DFT results

MgNbGa₂ [P4/mmm] by DFT-HSE06 => theoretical E_gap 0.0 eV
TiW₅Sb₂ [P4̄m2] by DFT-PBEsol => incompressibility 242 GPa
Pt₂PdAl [Fmmm] by r2SCAN+SOC => atomic volume 15 Å³/atom
InGa₂N₂As [Imm2], biaxially strained by +0.75% in the (001) plane by MS-PBEl => DOS within ~0.2 eV of E_F 0.132 states/eV per atom, elastic strain energy 0.872 meV atom⁻¹, average in-plane stress (tensile positive) 0.896 GPa
La₂SbTe [P4/mmm] by DFT-r2SCAN => heat of formation -1.7 eV atom⁻¹
Ag₃CuAl₄ [P4/mmm], constrained to the Ru₃CuAl₄ lattice by DFT-r2SCAN => average distance from each atom to its closest neighbor 2.558 Å, mean Ag-site bond distance (CN = 8) 2.590 Å
PbSi₃CGe₃ [Pmm2], biaxially strained by +1.2% in the (100) plane by DFT-r2SCAN (remark: without LO-TO splitting) => ω_max(Γ) 726 cm^-1
boron nitride [P6̄m2], -4.5% axial strain in the [11̄00] direction by DFT-HSE06 => theoretical E_gap 5.6 eV [lab value: unstrained BN (P-6m2): optical gap = 6.04 eV (deep-UV cryogenic micro-photoluminescence of the exciton)]
AgCu2AuSn2 [I4mm] by DFT-r2SCAN (remark: without LO-TO splitting) => ω_max(Γ) 176 cm^-1
Sb₃AsS₂Se₄ [Cm] by rVV10 (remark: doubtful: the cell and its end members may not have kept one structure) => mixing enthalpy with respect to R3̄m Sb₂SSe₂ and R3̄m As₂SSe₂ 7.773 meV atom⁻¹
AlB2P2As [Imm2] by PBEsol+D3 => theoretical minimum vertical band gap 0.298 eV
Sr2GeAl7 [P-4m2] by SevenNet-0 (machine-learned potential) => incompressibility 50 GPa
BaPtWO₆ [P312] by DFT (LDA) => incompressibility 105 GPa
stannite copper zinc germanium selenide [I4̄2m], biaxially strained by +2% in the (001) plane by DFT-PBEsol => minimum optical phonon frequency ω_min at the Γ point (imaginary modes negative) 59.50 cm^-1
MgK2ZnH2F4 [I4/mmm] by PET-MAD-S 1.6 (machine-learned potential) => Debye temperature from elastic constants 448.3 K
Ti₄AlSiC₂ [P6̄m2] by PBEsol+DMFT => maximum dynamically screened moment of a d shell in the paramagnetic state 0.086 μB, largest instantaneous d-shell moment m_inst 1.566 μB, quasiparticle mass renormalisation 1.102
Y₁₀CuAu [I4/mmm] by PET-OMat-S (machine-learned potential) => minimum optical phonon frequency ω_min at the Γ point (imaginary modes negative) 35.31 cm^-1
titanium monoboride [Cmcm] by PET-OMAD-S (machine-learned potential) => incompressibility 186 GPa
1T-titanium disulfide, +2% axial strain in the [112̄0] direction by r2SCAN+rVV10 => theoretical minimum vertical band gap 0.534 eV
ordered ZnGa₀.₅Al₀.₅ [C2/m] by DFT-HSE06 => DOS within ~0.2 eV of E_F 0.281 states/eV per atom, average Fermi velocity 14.58 10⁵ m/s
Sc₂Ru₂Al [Immm] by PET-OMat-S (machine-learned potential) => minimum optical phonon frequency ω_min at the Γ point (imaginary modes negative) 121.9 cm^-1
Ga₂B₆N₅P₃ [P3m1] by DFT-HSE06 => atomic volume 9 Å³/atom
ordered Mg₀.₄Zn₀.₆Te [I4̄m2], +1.5% [110] uniaxial strain, lateral dimensions fixed by DFT-r2SCAN => average distance from each atom to its closest neighbor 2.701 Å, d_min(Zn–first shell) 2.677 Å, d_max from Zn to its first coordination shell 2.680 Å
V₆IrGa [Pm3̄] by DFT-PBEsol => atomic volume 13 Å³/atom